DFT results

Compound; Space group; System; Method; Result; lab value
monoclinic NiSnNb2O8; C2/m, no. 12; biaxial ε∥ = -1%, (001) plane; PBE; "lattice constant a 8.812 Å; lattice constant b 5.862 Å; lattice constant c 6.436 Å; density 4.908 g/cm³; mean distance to the nearest neighbour 1.878 Å; shortest distance from O to its first shell of neighbours 1.778 Å"; -
rhombohedral Hf5C2N3; R-3m, no. 166; -; PBE; "lattice constant a 3.243 Å; lattice constant c 39.63 Å; density 13.22 g/cm³; mean distance to the nearest neighbour 2.276 Å"; -
cubic Ag4OS; P-43m, no. 215; -; PBEsol; "lattice constant a 5.000 Å; density 6.371 g/cm³; mean distance to the nearest neighbour 2.090 Å"; -
tetragonal Pr3LaCo8P8; P4/mmm, no. 123; -; PBE; "lattice constant a 3.800 Å; lattice constant c 21.73 Å"; -
hexagonal SnMoSe4; P-6m2, no. 187; -; rev-vdW-DF2; "lattice constant a 3.521 Å; lattice constant c 12.83 Å; density 6.395 g/cm³; mean distance to the nearest neighbour 2.658 Å; shortest distance from Sn to its first shell of neighbours 2.725 Å; longest distance from Sn to its first shell of neighbours 2.725 Å"; -
Au5Sn; R32; -2% uniaxial strain along [11-20]; PBE; "lattice constant a 5.219 Å; lattice constant c 14.63 Å; density 16.21 g/cm³; mean distance to the nearest neighbour 2.927 Å; shortest distance from Sn to its first shell of neighbours 2.950 Å; longest distance from Sn to its first shell of neighbours 3.039 Å"; "unstrained Au5Sn (ζ', hcp, R32): density 17.08 g/cm³; unstrained Au5Sn (R32): a = 5.092, c = 14.333 Å (diffraction)"
monoclinic Pt2IrNiSi4; Pm, no. 6; [001] axis strained uniaxially by +1.5%; PBE; "lattice constant a 5.446 Å; lattice constant b 3.492 Å; lattice constant c 6.090 Å; density 10.80 g/cm³; mean distance to the nearest neighbour 2.400 Å; shortest distance from Ni to its first shell of neighbours 2.377 Å"; -
AlB5As6; Amm2; -; PBE+D3(BJ); "lattice constant a 6.985 Å; lattice constant b 3.457 Å; lattice constant c 18.37 Å; density 3.973 g/cm³; mean distance to the nearest neighbour 1.983 Å; shortest distance from As to its first shell of neighbours 1.887 Å"; -
monoclinic Ru3Co2Al5; P2/m, no. 10; [100] axis strained uniaxially by +1.5%; PBE; "lattice constant a 6.679 Å; lattice constant b 2.949 Å; lattice constant c 6.566 Å; density 7.139 g/cm³; mean distance to the nearest neighbour 2.531 Å; shortest distance from Al to its first shell of neighbours 2.502 Å"; -
ZrTiS4; P-4m2; -; PBEsol; "lattice constant a 4.269 Å; lattice constant c 6.179 Å; density 3.942 g/cm³; mean distance to the nearest neighbour 2.472 Å; shortest distance from Ti to its first shell of neighbours 2.439 Å; longest distance from Ti to its first shell of neighbours 2.439 Å"; -
Hf2Zr2TiN5; Immm; -1% biaxial strain in the (010) plane; PBEsol; "lattice constant a 3.129 Å; lattice constant b 4.495 Å; lattice constant c 15.66 Å; density 9.913 g/cm³; mean distance to the nearest neighbour 2.195 Å; shortest distance from Ti to its first shell of neighbours 2.176 Å"; -
orthorhombic SiSe2; Ibam, no. 72; [001] axis strained uniaxially by -2.4%; PBE+D3(BJ); "lattice constant a 5.697 Å; lattice constant b 9.736 Å; lattice constant c 5.700 Å; density 3.908 g/cm³; mean distance to the nearest neighbour 2.292 Å; shortest distance from Se to its first shell of neighbours 2.292 Å"; "SiSe2 (Ibam): a = 5.998 Å (structure determination, on the paper's own axes); unstrained SiSe2 (Ibam): density 3.65 g/cm³"
tetragonal TiMn2Ir5B2; P4/mbm, no. 127; -; PBE; "lattice constant a 9.451 Å; lattice constant c 2.961 Å"; -
Ta2O5; Cmmm; -; LDA; "lattice constant a 3.822 Å; lattice constant b 12.95 Å; lattice constant c 3.848 Å; density 7.706 g/cm³; mean distance to the nearest neighbour 1.927 Å; shortest distance from Ta to its first shell of neighbours 1.895 Å"; Ta2O5 (phase not stated): density 8.2 g/cm³ (given as specific gravity)
CrTeO4F; C2/c; -; PBE+U; "lattice constant a 7.827 Å; lattice constant b 7.851 Å; lattice constant c 7.737 Å; β of the conventional cell 120.3 °"; -
antifluorite Mg2Pb; -; -; PBEsol; "lattice constant a 6.828 Å; density 5.339 g/cm³; mean distance to the nearest neighbour 2.956 Å"; a = 6.81 Å (anti-fluorite, 298 K), density 5.1 g/cm³ (antifluorite)